Q: What does PET-OMat-S (machine-learned potential) give for TiFe3Ga2 (space group P4/mmm)?
A: The V/N is 12.4 Å3/atom.

Task: estimate the PBEsol result for Ca2CrP3 (space group P-1) (-3% biaxial strain parallel to (001)).
Answer: near-Fermi-level density of states (DOS, window half-width ≈ 0.4 eV) 0.500 states/eV per atom, elastic strain energy 9.428 meV atom⁻¹ and direction-averaged in-plane stress σ_ip (positive for tension) -2.767 GPa

Task: estimate the HSE06 result for W2Co3Cu (space group R-3m) (on the lattice of Nb2Co3Cu).
Answer: calculated band gap E_g 0.00 eV

Q: What does r²SCAN give for Mg4CdZnS6 (space group P2/m) (at p = 8 GPa)?
A: The V/N is 16.5 Å3/atom.

Task: estimate the PET-OMAD-S (machine-learned potential) result for Zr2Pt2GaBi (space group I-42d) (+2% biaxial strain in the (110) plane).
Answer: V/N 21.4 Å3/atom

Task: estimate the PET-MAD-S 1.6 (machine-learned potential) result for KZn2F5 (space group Immm).
Answer: formation energy from the elements -2.68 eV/atom

Q: What does PBEsol+SOC give for CrC2 (space group P6/mmm) (with the lattice vectors of CrB2)?
A: The net spin moment is 0.65 μB per atom.

Q: What does MS-B86bl give for MnNi2As (space group P4/mmm) (-1.6% biaxial strain in the (001) plane)?
A: The near-Fermi-level density of states (DOS, window half-width ≈ 0.4 eV) is 0.490 states/eV per atom, the spin polarization near the Fermi level is -5.44 % and the maximum atom-resolved spin moment is 3.201 μB.

Task: estimate the PBEsol result for A15 trivanadium silicide (-0.5% strain applied along the [110] axis).
Answer: V/N 12.6 Å3/atom
As measured, unstrained V3Si (Pm-3n) has a volume of 13.15 Å³/atom (diffraction).

Task: estimate the mBEEF result for NaPbLaBr6 (space group P3).
Answer: calculated band gap E_g 3.11 eV

Task: estimate the HSE06 result for NbSi7C8 (space group P3m1) (remark: doubtful: it includes the strain energy of another functional's geometry).
Answer: formation energy from the elements -0.19 eV/atom

Q: What does RS-DDH give for cadmium silicon phosphide chalcopyrite (ε_biax = +1.5% in the (001) plane, all other strains zero)?
A: The calculated band gap E_g is 1.92 eV.
Experiment gives unstrained CdSiP2 (chalcopyrite, I-42d) a band gap of 2.1 eV (77 K, pseudodirect).

Q: What does r2SCAN0 give for SiSn (space group P6_3mc)?
A: The calculated band gap E_g is 1.80 eV.

Q: What does rVV10 give for Fe4IrNiGe2 (space group P-4m2) (remark: doubtful: it includes the strain energy of another functional's geometry)?
A: The formation energy from the elements is -0.01 eV/atom.

Q: What does PBEsol give for Sr3Pd3Ga2Sn (space group Cm)?
A: The near-Fermi-level density of states (DOS, window half-width ≈ 0.4 eV) is 0.458 states/eV per atom and the energy difference ΔE with respect to the Amm2 ordered configuration is -3.787 meV atom⁻¹.

Q: What does HSE06 give for Cr2FeGaN (space group P4/mmm) (+2.4% biaxial strain parallel to (001))?
A: The calculated band gap E_g is 0.00 eV.

Q: What does LDA give for RuAuP (space group F-43m)?
A: The near-Fermi-level density of states (DOS, window half-width ≈ 0.2 eV) is 0.546 states/eV per atom and the average Fermi velocity is 4.665 10⁵ m/s.

Q: What does SevenNet-l3i5 (machine-learned potential) give for IrAgCoCu (space group P3m1)?
A: The V/N is 14.0 Å3/atom.

Task: estimate the r²SCAN result for Cd3Hg2S4Se (space group I-4m2).
Answer: effective mass of electrons 0.07 m0

Task: estimate the SevenNet-l3i5 (machine-learned potential) result for CuCo4NiGa2 (space group R-3m).
Answer: V/N 11.6 Å3/atom

Q: What does r²SCAN give for PbReF6 (space group R-3) (remark: doubtful)?
A: The directional harmonic mean hole mass ⟨1/m_h*⟩⁻¹ is 2.871 m0.

Q: What does SevenNet-0 (machine-learned potential) give for AgCu2GaTe4 (space group I-42m) (remark: without LO-TO splitting)?
A: The ω_max(Γ) is 181 1/cm.

Q: What does PET-OMAD-S (machine-learned potential) give for SbTaO4 (space group Cmc21)?
A: The V/N is 13.6 Å3/atom.
When SbTaO4 (Pnna) is measured, the volume is 13.37 Å³/atom (diffraction).

Q: What does r2SCAN+D4 give for SbS (space group P-3m1) (+1% biaxial strain in the (0001) plane)?
A: The elastic strain energy is 1.417 meV atom⁻¹ and the direction-averaged in-plane stress σ_ip (positive for tension) is 0.866 GPa.